## La<sub>2</sub>Se<sub>3</sub> (space group P-3m1, No. 164)
PET-OMat-S (machine-learned potential) results
mean phonon thermal conductivity κ<sub>ph</sub> at a temperature of 300 K: 1.044 W/mK
κ<sub>L</sub> (⊥ c, 300 K): 0.899 W/mK
κ<sub>L</sub>,c(300 K): 1.333 W/mK
mean phonon thermal conductivity κ<sub>ph</sub> at room temperature, excluding phonon-isotope scattering: 1.048 W/mK

## CdHgS2 (space group P-4m2)
PET-MAD-S 1.6 (machine-learned potential) results
mean phonon thermal conductivity κ<sub>ph</sub> at a temperature of 300 K: 1.023 W/mK
κ<sub>L</sub> (⊥ c, 300 K): 1.179 W/mK
κ<sub>L</sub>,c(300 K): 0.710 W/mK
mean phonon thermal conductivity κ<sub>ph</sub> at room temperature, excluding phonon-isotope scattering: 1.031 W/mK

## Ga<sub>2</sub>AlSb<sub>3</sub> (space group Imm2, No. 44)
PET-MAD-S 1.6+D3(BJ) (machine-learned potential) results
mean phonon thermal conductivity κ<sub>ph</sub> at a temperature of 300 K: 39.76 W/mK
mean phonon thermal conductivity κ<sub>ph</sub> at room temperature, excluding phonon-isotope scattering: 40.52 W/mK

## Bi2O2Se (space group I4/mmm), +0.75% biaxial strain in the (001) plane
PET-OMAD-S (machine-learned potential) results
mean phonon thermal conductivity κ<sub>ph</sub> at a temperature of 300 K: 1.926 W/mK
κ<sub>L</sub> (⊥ c, 300 K): 2.319 W/mK
κ<sub>L</sub>,c(300 K): 1.138 W/mK
mean phonon thermal conductivity κ<sub>ph</sub> at room temperature, excluding phonon-isotope scattering: 1.933 W/mK
lab value: unstrained Bi2O2Se (I4/mmm): thermal conductivity 1 W/(m K) (polycrystal, 295 K, measured total); unstrained Bi2O2Se (I4/mmm): thermal conductivity 1.74 W/(m K) (single crystal, in the basal plane, 300 K, frequency-domain thermoreflectance), thermal conductivity 0.92 W/(m K) (single crystal, along c, 300 K, frequency-domain thermoreflectance)

## half-Heusler ScPdSb
PET-OMAD-S (machine-learned potential) results
mean phonon thermal conductivity κ<sub>ph</sub> at a temperature of 300 K: 12.66 W/mK
mean phonon thermal conductivity κ<sub>ph</sub> at room temperature, excluding phonon-isotope scattering: 12.90 W/mK

## antifluorite Li<sub>2</sub>Se
GGA-PBEsol results
mean phonon thermal conductivity κ<sub>ph</sub> at a temperature of 300 K: 11.10 W/mK
mean phonon thermal conductivity κ<sub>ph</sub> at room temperature, excluding phonon-isotope scattering: 12.14 W/mK

## wurtzite GaN (space group P63mc)
PET-OMat-S+D3(BJ) (machine-learned potential) results
mean phonon thermal conductivity κ<sub>ph</sub> at a temperature of 300 K: 213.2 W/mK
κ<sub>L</sub> (⊥ c, 300 K): 215.8 W/mK
κ<sub>L</sub>,c(300 K): 207.9 W/mK
mean phonon thermal conductivity κ<sub>ph</sub> at room temperature, excluding phonon-isotope scattering: 287.8 W/mK
lab value: thermal conductivity 2 W/(cm K), or 200 W/(m K) (approximate), thermal conductivity 2 W/(cm K), or 200 W/(m K) (single crystal, 1e+18 carriers per cm³, in the basal plane, 298 K, n-type, laser flash), thermal conductivity 2 W/(cm K) (single crystal, 1e+18 carriers per cm³, along c, 298 K, n-type, laser flash)

## wurtzite CdS
PET-OMAD-S (machine-learned potential) results
mean phonon thermal conductivity κ<sub>ph</sub> at a temperature of 300 K: 14.71 W/mK
κ<sub>L</sub> (⊥ c, 300 K): 13.98 W/mK
κ<sub>L</sub>,c(300 K): 16.18 W/mK
mean phonon thermal conductivity κ<sub>ph</sub> at room temperature, excluding phonon-isotope scattering: 15.49 W/mK
lab value: thermal conductivity 0.2 W/(cm K) (300 K), thermal conductivity 14 W/(m K) (greenockite, in the basal plane), thermal conductivity 20 W/(m K) (along c, 300 K)

## β-cristobalite SiO2 (space group I-42d)
GGA-PBEsol results
remark: doubtful
mean phonon thermal conductivity κ<sub>ph</sub> at a temperature of 300 K: 11.19 W/mK
κ<sub>L</sub> (⊥ c, 300 K): 11.65 W/mK
κ<sub>L</sub>,c(300 K): 10.28 W/mK
mean phonon thermal conductivity κ<sub>ph</sub> at room temperature, excluding phonon-isotope scattering: 11.21 W/mK
lab value: SiO2 (amorphous, fused silica): thermal conductivity 1.4 W/(m K) (bulk); SiO2 (low quartz, P3121): thermal conductivity 10 W/(m K) (single crystal, along c, 298 K); SiO2 (phase not stated): thermal conductivity 6.19 W/(m K) (single crystal, in the basal plane, 323 K)

## Li<sub>2</sub>Zn<sub>2</sub>AsP (space group P-4m2, No. 115), (1+1) SL
PET-MAD-S 1.6+D3(BJ) (machine-learned potential) results
remark: doubtful
mean phonon thermal conductivity κ<sub>ph</sub> at a temperature of 300 K: 8.998 W/mK
κ<sub>L</sub> (⊥ c, 300 K): 9.270 W/mK
κ<sub>L</sub>,c(300 K): 8.456 W/mK
mean phonon thermal conductivity κ<sub>ph</sub> at room temperature, excluding phonon-isotope scattering: 9.170 W/mK

## hexagonal ZnTe (space group P6<sub>3</sub>mc, No. 186)
GGA-PBEsol results
remark: doubtful
mean phonon thermal conductivity κ<sub>ph</sub> at a temperature of 300 K: 16.31 W/mK
κ<sub>L</sub> (⊥ c, 300 K): 16.22 W/mK
κ<sub>L</sub>,c(300 K): 16.50 W/mK
mean phonon thermal conductivity κ<sub>ph</sub> at room temperature, excluding phonon-isotope scattering: 16.93 W/mK
lab value: ZnTe (F-43m): thermal conductivity 0.18 W/(cm K) (300 K, lattice part), thermal conductivity 18 W/(m K) (300 K)

## BeZnSeTe (space group P3m1, No. 156), under biaxial strain of -1.5% in the (0001) plane
PET-MAD-S 1.6 (machine-learned potential) results
mean phonon thermal conductivity κ<sub>ph</sub> at a temperature of 300 K: 21.73 W/mK
κ<sub>L</sub> (⊥ c, 300 K): 23.43 W/mK
κ<sub>L</sub>,c(300 K): 18.33 W/mK
mean phonon thermal conductivity κ<sub>ph</sub> at room temperature, excluding phonon-isotope scattering: 23.87 W/mK

## cristobalite-type BAsO<sub>4</sub>, at 10 GPa
PET-OMat-S (machine-learned potential) results
mean phonon thermal conductivity κ<sub>ph</sub> at a temperature of 300 K: 37.27 W/mK
κ<sub>L</sub> (⊥ c, 300 K): 35.46 W/mK
κ<sub>L</sub>,c(300 K): 40.90 W/mK
mean phonon thermal conductivity κ<sub>ph</sub> at room temperature, excluding phonon-isotope scattering: 37.41 W/mK

## InAl2As3 (space group P3m1)
PET-OMat-S+D3(BJ) (machine-learned potential) results
mean phonon thermal conductivity κ<sub>ph</sub> at a temperature of 300 K: 19.24 W/mK
κ<sub>L</sub> (⊥ c, 300 K): 22.69 W/mK
κ<sub>L</sub>,c(300 K): 12.34 W/mK
mean phonon thermal conductivity κ<sub>ph</sub> at room temperature, excluding phonon-isotope scattering: 19.25 W/mK

## YScInN<sub>3</sub> (space group I4mm, No. 107)
PET-MAD-S 1.6 (machine-learned potential) results
remark: doubtful
mean phonon thermal conductivity κ<sub>ph</sub> at a temperature of 300 K: 6.820 W/mK
κ<sub>L</sub> (⊥ c, 300 K): 7.633 W/mK
κ<sub>L</sub>,c(300 K): 5.194 W/mK
mean phonon thermal conductivity κ<sub>ph</sub> at room temperature, excluding phonon-isotope scattering: 6.823 W/mK

## ordered AlP<sub>0.5</sub>Sb<sub>0.5</sub> (space group P-4m2, No. 115), at 4 GPa
PET-OMAD-S+D3(BJ) (machine-learned potential) results
mean phonon thermal conductivity κ<sub>ph</sub> at a temperature of 300 K: 22.16 W/mK
κ<sub>L</sub> (⊥ c, 300 K): 23.88 W/mK
κ<sub>L</sub>,c(300 K): 18.73 W/mK
mean phonon thermal conductivity κ<sub>ph</sub> at room temperature, excluding phonon-isotope scattering: 22.43 W/mK